Calculations on Ge8S3Se3Te2 (Cm) with HSE06 yield a computed largest gap near EF of 1.267 eV and a computed HOMO-LUMO gap of 1.267 eV.
Calculations on the neutral point defect Ta_Ba in Ba2BiTaO6 (R-3) (40-atom supercell) with DD-RSH-CAM yield a computed largest gap near EF of 1.815 eV, a total spin magnetic moment of the cell of 1 μ_B and a highest spin moment of any atom of 0.519 μ_B. Measurements on Ba2BiTaO6 (R-3) find a band gap of 3.2 eV (film, 40 nm, optical absorption).
With r²SCAN+D3(BJ)-ATM, we obtain for Te substituting for Ge (4-fold site) in titanite-type CaGe2O5 (C2/c) (1 in 8) a computed largest gap near EF of 2.715 eV and a computed HOMO-LUMO gap of 2.715 eV.
With LDA, we obtain for the neutral point defect Ga_Al (site 2 of 3) in Ga3Al3PAs5 (P1) (24-atom supercell) a computed largest gap near EF of 1.044 eV and a computed HOMO-LUMO gap of 1.044 eV.
With B3PW91, we obtain for the point defect S_Se in CdI2-type hafnium diselenide (1 out of 18) a computed largest gap near EF of 1.569 eV and a computed HOMO-LUMO gap of 1.569 eV. In the lab, undoped HfSe2 (P-3m1) shows a band gap of 1.1 eV.
With DD-PBE0, we obtain for the neutral point defect Te_Se in LaAgSeTe (P21/c) (32-atom supercell) a computed largest gap near EF of 1.112 eV and a computed HOMO-LUMO gap of 1.112 eV.
Calculations on ilmenite CdSnO3 (R-3) with evGW@r²SCAN yield a computed largest gap near EF of 2.690 eV and a computed HOMO-LUMO gap of 2.690 eV. Experiment gives CdSnO3 (R-3) a band gap of 3.07 eV (ilmenite).
With HSE06, we obtain for the point defect Mn_Zn (site 2 of 3) in Cd3Zn3Se2Te4 (P3m1) (1 out of 9) a computed largest gap near EF of 1.093 eV, a computed HOMO-LUMO gap of 1.093 eV, a total spin magnetic moment of the cell of 5 μ_B and a highest spin moment of any atom of 4.616 μ_B.
With B3LYP, we obtain for Pb7S3Se4 (C2/m) a computed largest gap near EF of 1.273 eV and a computed HOMO-LUMO gap of 1.273 eV.
Calculations on the neutral point defect Vac_In (site 2 of 2) in ordered In0.6Ga0.4P (C2) (30-atom supercell) with r²SCAN+D3(BJ)-ATM (remark: doubtful: the moment doesn't fit the electron count, so bands are partly filled on this k-mesh) yield a computed largest gap near EF of 1.051 eV and a computed HOMO-LUMO gap of 0.000 eV.
Calculations on S substituting for Se (site 2 of 2) in MgSe (Pmmn) (2.78% S) with HSE06 yield a computed largest gap near EF of 3.563 eV and a computed HOMO-LUMO gap of 3.563 eV. In the lab, undoped MgSe (zincblende, F-43m) shows a band gap of 4.0 eV.
With r²SCANh, we obtain for HfO2 (hafnium oxide) (Pca21) a computed largest gap near EF of 5.786 eV and a computed HOMO-LUMO gap of 5.786 eV. Experiment gives HfO2 (monoclinic, P21/c) a band gap of 5.7 eV.
With HSE06, we obtain for the neutral point defect Vac_Sr (next to 1 S and 5 Se) in ordered SrS0.25Se0.75 (P2/c) (32-atom supercell) (remark: doubtful: the moment doesn't fit the electron count, so bands are partly filled on this k-mesh) a computed largest gap near EF of 2.952 eV, a computed HOMO-LUMO gap of 0.000 eV, a total spin magnetic moment of the cell of 0.500 μ_B and a highest spin moment of any atom of 0.281 μ_B.
With RS-DDH, we obtain for the point defect Sb_Ti in Zr2TiSiO8 (Cmm2) (1 out of 4) a computed largest gap near EF of 2.264 eV, a computed HOMO-LUMO gap of 2.264 eV, a total spin magnetic moment of the cell of 1 μ_B and a highest spin moment of any atom of 0.670 μ_B.
With HISS+SOC, we obtain for SrCaZnAs2 (Cmc21) a computed largest gap near EF of 1.573 eV and a computed HOMO-LUMO gap of 1.573 eV.
With DD-RSH-CAM, we obtain for Sc2Zn3O6 (R3m) a computed largest gap near EF of 5.276 eV and a computed HOMO-LUMO gap of 5.276 eV.
With r²SCAN+rVV10, we obtain for orthorhombic iron disilicide a computed largest gap near EF of 0.954 eV and a computed HOMO-LUMO gap of 0.954 eV. Experiment gives FeSi2 (Cmce) a band gap of 0.87 eV (direct, optical absorption).
Calculations on the point defect Bi_Mg in spinel magnesium orthosilicate (with 25% bismuth) with HSE06 yield a computed largest gap near EF of 1.398 eV, a computed HOMO-LUMO gap of 1.068 eV, a total spin magnetic moment of the cell of 1 μ_B and a highest spin moment of any atom of 0.209 μ_B. Measurements on undoped Mg2SiO4 (forsterite, Pnma) find a band gap of 8.7 eV (300 K, normal-incidence specular reflectance).
With r²SCAN+rVV10, we obtain for a neutral O vacancy (next to 1 Ge) in La2GeMoO8 (I-4) (24-atom cell) a computed largest gap near EF of 1.222 eV and a computed HOMO-LUMO gap of 1.222 eV.
With HSE06+D3(BJ), we obtain for the point defect F_O (3-fold site) in LiH3O2 (C2/m) (1 out of 16) (remark: doubtful: a missing or small moment may come from starting with too little spin, or none) a computed largest gap near EF of 5.615 eV and a computed HOMO-LUMO gap of 0.000 eV.
Calculations on Ge substituting for C in RbCrC2O6 (R-3) (1 in 8) with evGW@r²SCAN yield a computed largest gap near EF of 6.326 eV and a computed HOMO-LUMO gap of 6.326 eV.
With HSE06, we obtain for Cd3Hg3Se2Te4 (P1) a computed largest gap near EF of 0.864 eV and a computed HOMO-LUMO gap of 0.864 eV.
Calculations on Ba2H3I (P-3m1) with HSE06 yield a computed largest gap near EF of 3.170 eV and a computed HOMO-LUMO gap of 3.170 eV.
Calculations on Mn substituting for Ca in rock-salt CaO (Fm-3m) (1 in 16) with r²SCAN+rVV10 yield a computed largest gap near EF of 2.606 eV and a computed HOMO-LUMO gap of 2.606 eV. Experimentally, undoped CaO (Fm-3m) has a band gap of 7.0 eV.